Calculated properties

ZrW2N4 in C2/m
functional: r2SCAN+rVV10
volume: 11.7 Å³ per atom

SnFe$_{4}$Se$_{3}$S$_{2}$ in P1, #1
functional: r2SCAN+rVV10
volume: 21.9 Å³ per atom

Pd$_{5}$Te$_{4}$ in I4/m, #87
functional: r2SCAN+rVV10
volume: 20.9 Å³ per atom

Co2GaF7 in P-1
functional: r2SCAN+U
volume: 11.5 Å³ per atom

Ga$_{7}$Ge$_{2}$ in C2/m, #12
functional: r²SCAN
volume: 20.1 Å³ per atom

KFe$_{2}$Ge$_{4}$O$_{12}$H in C2/m, #12
functional: r2SCAN+U
volume: 10.9 Å³ per atom

TiNbSn2 in Pmm2
functional: r²SCAN
volume: 20.3 Å³ per atom

CoTaS4 in Cm
functional: r2SCAN+rVV10
volume: 18.4 Å³ per atom

WBa$_{2}$S$_{5}$ in C2/m, #12
functional: r²SCAN
volume: 28.0 Å³ per atom

MnSi$_{2}$Bi in P1, #1
functional: r2SCAN+rVV10
volume: 18.0 Å³ per atom

Ta$_{2}$Ag$_{2}$Se$_{5}$ in P2$_{1}$/c, #14
functional: r2SCAN+rVV10
volume: 22.8 Å³ per atom

BaMgMoO5 in P21/c
functional: r²SCAN
volume: 14.8 Å³ per atom

RuCsClO$_{6}$ in C2, #5
functional: r²SCAN
volume: 19.4 Å³ per atom

Hf$_{2}$SiN$_{4}$ in Fddd, #70
functional: r²SCAN
volume: 11.7 Å³ per atom

VEuNd$_{2}$Se$_{6}$ in P2$_{1}$2$_{1}$2, #18
functional: r²SCAN
volume: 24.9 Å³ per atom

zinc silicate phase II
functional: PBEsol
volume: 11.3 Å³ per atom
observed: Zn2SiO4 (R-3): volume 12.52 Å³/atom (diffraction)